CdCoS2 in R3m, No. 160 was studied in LDA (remark: doubtful), where its volume equals 18.5 Å³ per atom.
Within LDA, Cd2Bi2Te5 in P-3m1, No. 164 is found to have a volume of 30.9 Å³ per atom.
Ba2SnTiO6 in Amm2, No. 38 was studied in PBEsol, where its volume equals 13.5 Å³ per atom.
LaIr3Ge2 in P6/mmm, No. 191 (uniaxially strained by +1.5% along [1-100]) was studied in AM05, where its volume equals 17.5 Å³ per atom.
Within r2SCAN+rVV10, 2H-WSe2 in P63/mmc (+2% biaxial strain in the (0001) plane) is found to have a volume of 21.3 Å³ per atom. In the lab, unstrained WSe2 (P63/mmc) shows a volume of 20.26 Å³/atom (diffraction).
Within PBEsol, cubic SrTiO3 in Pm-3m, No. 221 is found to have a volume of 11.8 Å³ per atom. Experiment gives SrTiO3 (Pm-3m) a volume of 11.85 Å³/atom (diffraction).
Cu3Au-type VPt3 was studied in SevenNet-l3i5 (machine-learned potential), where its volume equals 15.1 Å³ per atom. Experiment gives it a volume of 14.49 Å³/atom (diffraction).
Within Tersoff (force field), SiGe in R-3m (+2% biaxial strain in the (10-10) plane) is found to have a volume of 21.9 Å³ per atom.